First-principles data

At the HSEsol level, orthorhombic CaCl2 (space group Pnnm) shows a lattice constant a of 6.201 Å, a lattice constant b of 6.429 Å and a lattice constant c of 4.135 Å. Measurements on it find a = 6.24, c = 4.2 Å (on the paper's own axes).
According to r2SCAN0, bismuth niobate (space group Pnna) has a volume of 13.7 Å³ per atom. Measurements on BiNbO4 (Pnna) find a volume of 13.83 Å³/atom (diffraction).
At the optB88-vdW level, C15 ZrMo2 (space group Fd-3m) shows an elastic constant C33 of 253 GPa, an elastic constant C44 of 60.4 GPa and an elastic constant C66 of 60.4 GPa.
At the revPBE+D3 level, hcp zinc shows a longitudinal speed of sound of 4.49 km/s, a transverse speed of sound of 2.55 km/s and a Debye temperature of 345 K. As measured, Zn (P63/mmc) has a longitudinal speed of sound of 4.17 km/s (polycrystal, 293 K), a transverse speed of sound of 2.44 km/s (298 K) and a Debye temperature of 240 K (hcp, calorimetric).
At the HSEsol level, perovskite potassium copper trifluoride (space group I4/mcm) (remark: the highest polar mode's) shows a TO phonon at Γ of 507 cm⁻¹.
At the PBE+D3 level, lanthanum copper manganese sulfide (La₄Cu₆MnS₁₀) (space group P1̄) (remark: D3 may have made this false) shows a spin moment of Mn of 4.09 μB.
At the PBE+D3 level, titanium(III) oxychloride (space group Pmmn) shows a computed band gap of 0.00 eV. In experiments on TiOCl (Pmmn), the band gap is 1.8 eV (bulk).
According to r²SCAN, Eu3S4 (space group I-43d) has a lattice constant a of 8.576 Å. Experiment gives it a = 8.532 Å (Th3P4 type).
According to HSE06, corrected for spin-orbit coupling, Hg7InS6Cl5 (space group P-1) has a computed band gap of 2.59 eV. Measurements on Hg7InS6Cl5 (triclinic) find a band gap of 2.54 eV.
According to r2SCAN+D4, cubic zirconium tungstate (space group P2₁3) has a formation energy of -2.67 eV per atom.
According to LAK, alpha-gallium(II) telluride has a volume of 33.5 Å³ per atom. Measurements on GaTe (C2/m) find a volume of 29.94 Å³/atom (diffraction).
At the PBE0 level, Cs2KMnF6 (space group Fm-3m) shows a spin moment of Mn of 3.30 μB.
At the revPBE+D3 level, PbFeO₄B (space group Pnma) (remark: D3 may have made this false) shows a spin moment of Fe of 3.49 μB.
According to r2SCAN+rVV10, ZrCl4 (space group P2/c) has a lattice constant a of 6.307 Å, a lattice constant b of 7.341 Å, a lattice constant c of 6.214 Å and a cell angle β of 109.05 degrees. Experiment gives it a = 6.361, b = 7.407, c = 6.256 Å (X-ray diffraction, on the paper's own axes).
According to HSE06+D3, lanthanum copper oxysulfide (space group P4/nmm) has a computed least direct gap of 2.88 eV. Measurements on it find a band gap of 3.1 eV (ZrCuSiAs type, direct).
According to PET-OMat (a learned potential that was trained on PBE), at its own relaxed structure and not DFT's, C15 Co₂Nb has a formation energy of -0.15 eV per atom. Measurements on it find a formation enthalpy of -13.7 kcal/mol (298 K).
According to r2SCAN0, cubic KTO has a highest phonon at Γ with LO-TO splitting of 827 cm⁻¹.
At the GGA-PBE level, L12 PtFe₃ (space group Pm3̄m) shows a formation energy of -0.07 eV per atom.
According to r2SCAN+D3, kesterite Cu2ZnGeS4 (space group I-4) has a lattice constant a of 5.278 Å and a lattice constant c of 10.467 Å. In the lab, it shows a = 5.343, c = 10.511 Å (295 K, neutron powder Rietveld refinement).
At the HSE level, strontium bismuth oxide (SrBi₂O₆) (space group P3̄1m) shows a computed band gap of 2.92 eV. In the lab, SrBi2O6 (P-31m) shows an optical gap of 1.93 eV (diffuse reflectance).
At the HSE06+D3 level, sodium indate (space group R3̄m) shows a volume of 11.9 Å³ per atom.
According to HSE, chalcopyrite lithium gallium telluride has a computed least direct gap of 2.57 eV. As measured, LiGaTe2 (I-42d) has a band gap of 2.41 eV.
According to B3LYP, thallium cadmium tin selenide (Tl₂CdSnSe₄) (space group I4̄2m) (using the r2SCAN-rVV10 relaxed structure) has a computed least direct gap of 1.60 eV. Experiment gives Tl2CdSnSe4 (I-42m) a band gap of 1.39 eV (optical).
According to r²SCAN, calcium gallate (space group Pna2₁) has a static dielectric constant of 11.6. In experiments on CaGa2O4 (phase not stated), the static permittivity is 10.6 (ceramic, microwave frequency, sintered at 1275 C).
At the GGA-PBE level, rock salt tin(II) telluride (remark: negative for an imaginary frequency, so the structure is unstable in this method) shows a TO phonon at Γ of -29.0 cm⁻¹. Measurements on it find a zone-centre TO phonon of 3.2 meV (rock salt, 4 K).
At the DFT-LDA level, cubic thallium(I) iodide shows a lattice constant a of 4.063 Å. Measurements on TlI (Pm-3m) find a = 4.2 Å (cP2).
At the HSE level, calcium metavanadate (space group C2/m) (remark: it relaxed far from the starting structure) shows a computed least direct gap of 4.66 eV.
At the OFR2 level, chalcopyrite copper gallium selenide shows a lattice constant a of 5.571 Å and a lattice constant c of 11.054 Å. When it is measured, a = 5.619, c = 11.026 Å (293 K, diffraction).
According to G0W0@r2SCAN, LiIO3 (space group P63) (on the r2SCAN structure) has a computed band gap of 6.27 eV. Experimentally, LiIO3 (P63) has a band gap of 4.37 eV (298 K).
According to GGA-PBEsol, Eu2W3O12 (space group C2/c) has a volume of 13.9 Å³ per atom. In the lab, it shows a volume of 13.89 Å³/atom (diffraction).
At the SCAN level, B2 IrY (space group Pm3̄m) shows a lattice constant a of 3.397 Å. Measurements on IrY (Pm-3m) find a = 3.4 Å (diffraction).
At the B3LYP level, K2Ca(CO3)2 (space group R-3m) shows an isotropic shear modulus of 22.4 GPa, an isotropic Young's modulus of 57.4 GPa, an isotropic Poisson's ratio of 0.281, an elastic constant C11 of 114 GPa, an elastic constant C12 of 34.5 GPa and an elastic constant C13 of 22.4 GPa.